Computed values

| formula | symmetry | system | functional | result | experiment |
|---|---|---|---|---|---|
| MoNbS2Se2 | #187 | - | PBE+D3(BJ) | lattice constant a 3.276 Å; lattice constant c 12.34 Å | - |
| Ga3P2Sb | #119 | - | PBEsol | lattice constant a 4.004 Å; lattice constant c 16.96 Å | - |
| SiGe | #8 | Si-site Al (site 2 of 4), 1 in every 16 substituted | PBEsol | lattice constant a 13.06 Å; lattice constant b 3.938 Å; lattice constant c 6.822 Å; mean distance from the doped site to its 4 nearest neighbours 2.454 Å; change in volume per atom 0.750 % | - |
| Sn2Sb2Te5 | #160 | Sb-site Mg (site 1 of 2), Mg doping level: 25% | r²SCAN+rVV10 | lattice constant a 4.296 Å; lattice constant c 54.44 Å; mean distance from the doped site to its 6 nearest neighbours 2.968 Å; change in volume per atom -2.719 % | - |
| Bi3SbSeTe5 | - | free-standing 2D crystal | r2SCAN | lattice constant a 4.338 Å; lattice constant b 7.520 Å; height between the outermost atoms 7.583 Å | - |
| WPt3 | #139 | - | PBE | lattice constant a 3.919 Å; lattice constant c 8.078 Å; density 20.59 g/cm³; mean distance to the nearest neighbour 2.771 Å; shortest distance between two atoms 2.771 Å | - |
| CoMn | #221 | - | PBEsol | lattice constant a 2.809 Å; density 8.531 g/cm³; mean distance to the nearest neighbour 2.433 Å; shortest distance between two atoms 2.433 Å | - |
| Al3B2P5 | #8 | P-site C (next to 1 Al and 3 B), 1 in every 15 substituted | PBE | lattice constant a 6.125 Å; lattice constant b 18.39 Å; lattice constant c 3.493 Å; mean distance from the doped site to its 4 nearest neighbours 1.805 Å; change in volume per atom -3.888 % | - |
| palladium silicide (Pd2Si) | #189 | Si-site Ga (site 2 of 2), Ga doping level: 16.7% | r2SCAN | lattice constant a 6.476 Å; lattice constant c 3.551 Å; mean distance from the doped site to its 9 nearest neighbours 2.542 Å; change in volume per atom 1.230 % | - |
| AuInSe2 | #160 | - | PBEsol | lattice constant a 4.301 Å; lattice constant c 20.48 Å | - |
| Hf2SnSiO8 | #119 | Hf-site Ta (4-fold site), 1 in every 4 substituted | PBEsol | lattice constant a 6.646 Å; lattice constant c 6.415 Å; mean distance from the doped site to its 4 nearest neighbours 1.982 Å; change in volume per atom -0.206 % | - |
| Pt3PdSi4 | #6 | +1% biaxial strain in the (010) plane, indexed on the ordered cell | PBEsol | lattice constant a 5.631 Å; lattice constant b 3.524 Å; lattice constant c 6.018 Å | - |
| Hf2Zr2C3N | #166 | C-site B (next to 3 Hf and 3 Zr), 1 in every 12 substituted | PBEsol | lattice constant a 3.271 Å; lattice constant c 32.04 Å; mean distance from the doped site to its 6 nearest neighbours 2.333 Å; change in volume per atom 0.598 % | - |
| tungsten diselenide (WSe2) | - | W-site Mo in a sheet, 1 in every 12 substituted | PBEsol | lattice constant a 3.270 Å; height between the outermost atoms 3.350 Å; mean distance from the doped site to its 6 nearest neighbours 2.520 Å; change in area per atom 0.002 % | - |
| A15 Mo3Ga | #223 | Ga-site Zn, Zn doping level: 25% | r2SCAN | lattice constant a 4.941 Å; mean distance from the doped site to its 12 nearest neighbours 2.757 Å; change in volume per atom -0.085 % | - |
| SiO2 | Pna21 | - | PBEsol | lattice constant a 5.092 Å; lattice constant b 7.042 Å; lattice constant c 5.040 Å; density 2.208 g/cm³; mean distance to the nearest neighbour 1.619 Å; shortest distance between two atoms 1.618 Å | SiO2 (phase not stated): density 2.6 g/cm³ (not fused silica) |
| Zn3InAlO6 | R3m | - | r2SCAN | lattice constant a 3.249 Å; lattice constant c 41.28 Å | - |
| Al4GeO8 | #12 | Al-site Zn (4-fold site), Zn doping level: 25% | PBE | lattice constant a 12.21 Å; lattice constant b 2.942 Å; lattice constant c 9.430 Å; mean distance from the doped site to its 4 nearest neighbours 1.927 Å; change in volume per atom 3.720 % | - |
| Au3CdSn | P3m1 | - | PBEsol | lattice constant a 4.580 Å; lattice constant c 5.686 Å; density 13.22 g/cm³; mean distance to the nearest neighbour 2.781 Å; mean distance from Sn to its 11 nearest neighbours 3.070 Å | - |
| ThRu2 | #141 | Ru-site Co, biaxial ε∥ = +1% on (001), doping level 1/16 | PBEsol | lattice constant a 5.406 Å; lattice constant c 7.371 Å; mean distance from the doped site to its 6 nearest neighbours 2.614 Å; change in volume per atom -0.832 % | - |
| orthorhombic magnesium germanium nitride | - | - | PBEsol | lattice constant a 5.500 Å; lattice constant b 6.623 Å; lattice constant c 5.176 Å; density 4.401 g/cm³; mean distance to the nearest neighbour 1.913 Å; shortest distance between two atoms 1.854 Å | a = 5.494, b = 6.611, c = 5.166 Å (wurtzite-derived orthorhombic, powder, on the paper's own axes), density 4.41 g/cm³ (X-ray density, X-ray powder diffraction) |
| ε-hafnium dihydride | - | - | PBEsol | lattice constant a 3.469 Å; lattice constant c 4.234 Å; density 11.76 g/cm³; mean distance to the nearest neighbour 2.032 Å; shortest distance between two atoms 2.032 Å | a = 4.882 Å (tetragonal, 298 K, face-centred tetragonal cell), density 11.4 g/cm³ (tetragonal, 298 K) |
| MoP | P63/mmc | - | PBE | lattice constant a 3.230 Å; lattice constant c 6.440 Å; density 7.244 g/cm³; mean distance to the nearest neighbour 2.464 Å; shortest distance between two atoms 2.464 Å | MoP (hexagonal, P-6m2): density 7.34 g/cm³ (298 K) |
| Ta2WMoSi8 | #35 | - | r2SCAN | lattice constant a 4.594 Å; lattice constant b 7.962 Å; lattice constant c 9.159 Å | - |
| LiSi2N3 | Cmc21 | - | r2SCAN | lattice constant a 9.203 Å; lattice constant b 5.280 Å; lattice constant c 4.775 Å | a = 9.213, b = 5.298, c = 4.78 Å (293 K, powder XRD, on the paper's own axes) |
| PdCd3 | #221 | Pd-site Co, 1 in every 8 substituted | PBEsol | lattice constant a 4.159 Å; mean distance from the doped site to its 12 nearest neighbours 2.905 Å; change in volume per atom -0.618 % | - |
| Al2PAs | #160 | biaxial ε∥ = +1.2% in (0001) ∥ {111}_cubic | PBEsol | lattice constant a 3.989 Å; lattice constant c 19.19 Å | - |
| delta-AuSn | P63/mmc | Cu substituting for Au, 6.25% Cu | LDA | lattice constant a 4.287 Å; lattice constant c 5.470 Å; mean distance from the doped site to its 8 nearest neighbours 2.725 Å; change in volume per atom -1.178 % | - |
| GaAl6P7 | Cm | - | r2SCAN | lattice constant a 16.87 Å; lattice constant b 3.873 Å; lattice constant c 9.481 Å | - |
| HfTiN | Cmmm | - | PBEsol | lattice constant a 6.951 Å; lattice constant b 7.488 Å; lattice constant c 3.121 Å; density 9.828 g/cm³; mean distance to the nearest neighbour 2.119 Å; shortest distance between two atoms 2.085 Å | - |
| VInB2O6 | R-3 | Pb substituting for V, 1 in 4 | PBE | lattice constant a 4.811 Å; lattice constant c 15.89 Å; mean distance from the doped site to its 6 nearest neighbours 2.442 Å; change in volume per atom 5.977 % | - |
| VSn2S6 | #12 | - | PBE+D3(BJ) | lattice constant a 12.79 Å; lattice constant b 3.531 Å; lattice constant c 8.349 Å; density 4.323 g/cm³; mean distance to the nearest neighbour 2.467 Å; β of the conventional cell 101.7 ° | - |